Calculated properties

crystal & space group & case & measured & method & V/N [Å³ per atom] \\
\hline
cubic perovskite lead metastannate & - & - & PbSnO3 (Fd-3m): volume 15.39 Å³/atom (diffraction) & MS2 & 13.5 \\
TaNb$_{2}$C$_{3}$ & Immm, No. 71 & - & - & optB88-vdW & 11.2 \\
ZrTiMoN$_{3}$ & P3m1, No. 156 & - & - & GGA-PBEsol & 10.3 \\
PbCdF$_{4}$ & P4/mmm, No. 123 & [110] axis strained uniaxially by +1.5% & - & GGA-PBE & 15.8 \\
ordered AlP$_{0.2}$As$_{0.8}$ & Cm, No. 8 & - & - & GFN1-xTB (tight binding) & 21.6 \\
YP (yttrium monophosphide) & Fm-3m, No. 225 & - & volume 22.57 Å³/atom (diffraction) & LDA & 21.5 \\
ordered SrTi$_{0.5}$Zr$_{0.5}$O$_{3}$ & P4/mmm, No. 123 & at a pressure of 1.5 GPa & - & PET-OMAD-S (machine-learned potential) & 12.9 \\
ordered Ta$_{0.5}$Nb$_{0.5}$As$_{0.5}$P$_{0.5}$ & Imm2, No. 44 & - & - & PET-OMat-S (machine-learned potential) & 16.9 \\
Ca$_{2}$ZrTaO$_{6}$ & P4/mmm, No. 123 & - & - & GGA-PBEsol & 13.2 \\
Pr2FeGa8 & P4/mmm & - & - & GGA-PBE & 19.7 \\
ordered Mg$_{0.375}$Zn$_{0.625}$Te & Pmm2, No. 25 & ordered, space group Pmm2, 58% unlike pairs & - & r²SCAN & 30.4 \\
BaZn$_{2}$PAs & P3m1, No. 156 & - & - & MACE-MPA-0 (machine-learned potential) & 23.7 \\
Ca$_{3}$LaGe$_{8}$ & P-4m2, No. 115 & biaxial ε$_{∥}$ = -0.5%, (100) plane & - & r²SCAN & 23.6 \\
ordered CaTe$_{0.75}$Se$_{0.25}$ & Pm-3m, No. 221 & - & - & GGA-PBEsol & 29.8 \\
Ce & Cmcm & - & Ce (Fm-3m): volume 34.37 Å³/atom (diffraction) & LDA & 22.8 \\
KNi$_{2}$Se$_{2}$ & I4/mmm, No. 139 & biaxial ε$_{∥}$ = -1%, (001) plane & unstrained KNi2Se2 (I4/mmm): volume 20.49 Å³/atom (300 K, diffraction) & AM05 & 19.4 \\
CuSnO$_{3}$ (copper(II) stannate) & R-3, No. 148 & - & - & GGA-PBEsol & 11.3 \\
TaNbN2 & Ama2 & - & - & SevenNet-l3i5 (machine-learned potential) & 11.0 \\
ordered Cd$_{0.25}$Zn$_{0.75}$O & Cm, No. 8 & at a pressure of 12 GPa & - & GGA-PBE & 12.3 \\
rutile (titania) & - & biaxial ε$_{∥}$ = +2.25%, (001) plane & unstrained TiO2 (P42/mnm): volume 10.41 Å³/atom (diffraction) & LDA & 10.4 \\
Ba2YTaO6 & Fm-3m & - & - & GGA-PBEsol & 14.9 \\
B4N3P & Cm & -1.5% biaxial strain in the (001) plane & - & GGA-PBEsol & 7.1 \\
ordered Ta$_{0.5}$Nb$_{0.5}$WAs$_{4}$ & Cm, No. 8 & biaxial ε$_{∥}$ = -3%, (100) plane & - & GGA-PBEsol & 16.5 \\
ThBi$_{2}$ & P4/nmm, No. 129 & - & volume 31.27 Å³/atom (diffraction) & r²SCAN+SOC & 32.2 \\